tetragonal Ba1 Ca1 O6 Zr2 (space group P4/mmm, #123), cell parameters taken from SrCaZr$_{2}$O$_{6}$ by HSE06@PBE => computed band gap 5.12 eV
orthorhombic B2 N1 P1 (space group Pmm2, #25) by PBE+D3(BJ) => lattice constant a 2.825 Å, lattice constant b 6.738 Å, lattice constant c 5.032 Å, density 2.309 g/cm³, mean distance to the nearest neighbour 1.557 Å, shortest distance from B to its first shell of neighbours 1.450 Å
monoclinic Ag1 Au1 In4 Sn4 (space group C2, #5), under biaxial strain of +2.4% in the (010) plane, other dimensions fixed by GGA-PBEsol => mean in-plane stress, positive in tension 2.596 GPa
tetragonal C1 Ge3 (space group P$\bar{4}$m2, #115) by PET-OMAD-S (machine-learned potential) => elastic constant C44 78.39 GPa, Poisson's ratio (Hill average) 0.265, Vickers hardness (empirical estimate) 8.675 GPa, longitudinal speed of sound in a polycrystal 5.626 km/s, transverse speed of sound in a polycrystal 3.180 km/s, elastic Debye temperature 411.1 K
Mo1 S2, nanosheet, ε$_{biax}$ = +1% in plane by GGA-PBEsol => electron affinity 4.34 eV
monoclinic Mo3 S5 Se3 W1 (space group Cm, #8), ε$_{biax}$ = -0.75% in the (100) plane by PBE+D3(BJ) => volume 18.0 Å³/atom
B1 MgSe, -0.75% axial strain in the [110] direction by r²SCAN => energy relative to the unstrained cell 0.418 meV/atom, uniaxial stress, positive in tension -0.877 GPa
orthorhombic Ge1 O8 Si2 Sn1 (space group Immm, #71) by r²SCAN => density 5.627 g/cm³, mean distance to the nearest neighbour 1.821 Å, lattice constant a 5.736 Å, lattice constant b 6.135 Å, lattice constant c 6.298 Å, mean distance from the Sn site to its 6 nearest neighbours 2.005 Å
rhombohedral Hg2 S1 Se1 (space group R3m, #160) by Stillinger-Weber (force field) => volume 26.6 Å³/atom
rhombohedral S2 Te3 Zn5 (space group R3m, #160) by GGA-PBEsol => electron effective mass 0.10 m_e
tetragonal Si1 Zr2 (space group I4/mcm, #140) by GGA-PBEsol => density of states within about 0.2 eV of the Fermi level 0.505 states/eV per atom, Drude plasma energy (mean over directions) 3.524 eV, Drude plasma energy (in the basal plane) 2.862 eV, Drude plasma energy (along c) 4.568 eV, resistivity times mean free path, ρλ (mean over directions) 18.93 10⁻¹⁶ Ω m², resistivity times mean free path, ρλ (in the basal plane) 25.91 10⁻¹⁶ Ω m²
hexagonal S1 Te2 V2 (space group P$\bar{6}$m2, #187), (0001)-layered antiferromagnetic order by optB86b-vdW => density of states within about 0.4 eV of the Fermi level 0.668 states/eV per atom, spin polarisation near the Fermi level -27.45 %, largest spin moment on one atom 1.046 μB
monoclinic B9 Cr4 Tb7 (space group C2/m, #12) by GGA-PBE => volume 17.5 Å³/atom
orthorhombic Ba3 O9 Sn2 Zr1 (space group Cmmm, #65) by GGA-PBE => volume 14.9 Å³/atom
alpha-Co, under biaxial strain of +1.6% in the (0001) plane, other dimensions fixed by r²SCAN (remark: doubtful) => energy relative to the unstrained cell 9.431 meV/atom
trigonal Se1 Te7 V2 W2 (space group P3m1, #156), cell parameters taken from W$_{2}$Mo$_{2}$SeTe$_{7}$ by rev-vdW-DF2 => magnetic moment 0.14 μB/atom
CaCo2B2O7 (space group R3c) by PBE+U => computed gap between filled and empty bands at the mesh's k-points, which can be wider than the band gap (0 if under 0.1 eV) 0.32 eV
tetragonal Al1 Cu1 Pt2 (space group P4/mmm, #123), +3.6% axial strain in the [001] direction by LDA => density of states within about 0.2 eV of the Fermi level 0.212 states/eV per atom, energy relative to the unstrained cell 8.445 meV/atom, uniaxial stress, positive in tension 5.727 GPa
tetragonal As1 Ca4 Sn1 (space group I4mm, #107) by MACE-MPA-0 (machine-learned potential) => formation energy -0.73 eV/atom
orthorhombic Au1 Ir1 Ni2 (space group Pmmm, #47), at a pressure of 4.5 GPa by PW91 (remark: doubtful) => magnetic moment 0.18 μB/atom
A-type Lu2O3 (space group P-3m1) by revPBE+D3 => volume 13.0 Å³/atom [experimental value: Lu2O3 (I213): volume = 13.94 Å³/atom (diffraction)]
rhombohedral Ga1 In1 N1 Sb1 (space group R3m, #160) by PET-OMat-S (machine-learned potential) => volume 22.4 Å³/atom
MoSeTe (space group P-6m2) by PBE+D3(BJ) => hole mass (harmonic mean over directions) 0.772 m_e
monoclinic S2 Se1 Zn3 (space group Cc, #9), -2.4% axial strain in the [100] direction by LDA => energy relative to the unstrained cell 3.708 meV/atom, uniaxial stress, positive in tension -2.320 GPa
tetragonal Cu1 S1 (space group P4$_{2}$/mmc, #131), +1% axial strain in the [110] direction by LDA => volume 17.0 Å³/atom [experimental value: unstrained Cu1 S1 (P63/mmc): volume = 16.82 Å³/atom (55 K, diffraction)]
L12 PdCu$_{3}$ (space group Pm$\bar{3}$m, #221), ε$_{biax}$ = +2% in the (001) plane by LDA => computed band gap 0.00 eV [experimental value: unstrained PdCu3 (Fm-3m): band gap = 0 eV (a metal, no gap)]
orthorhombic Au1 Cs1 Se1 (space group Cmcm, #63), ε$_{biax}$ = +2.25% in the (001) plane by MACE-MPA-0 (machine-learned potential) => volume 40.5 Å³/atom [experimental value: unstrained Au1 Cs1 Se1 (Cmcm): volume = 35.34 Å³/atom (diffraction)]
ScGaN2 (space group R-3m), -0.5% biaxial strain in the (10-10) plane by GGA-PBE => lowest optical phonon at the zone centre (negative if imaginary) 122.0 cm⁻¹, mean electronic relative permittivity 9.043, long-wavelength refractive index (mean over directions) 3.007
Mo1 Te2, nanosheet by LDA => ionization potential 5.15 eV
I2 S1 Sb2 Se1, nanosheet, ε$_{biax}$ = +1.5% in plane by PBE+D3(BJ) => ionization potential 6.06 eV
orthorhombic Si2 Ta1 Ti1 (space group Pmc2$_{1}$, #26) by PET-OMat-S (machine-learned potential) => lowest optical phonon at the zone centre (negative if imaginary) 116.0 cm⁻¹
hexagonal In1 Mg5 (space group P$\bar{6}$2m, #189), +1.5% axial strain in the [0001] direction by GGA-PBE => volume 23.1 Å³/atom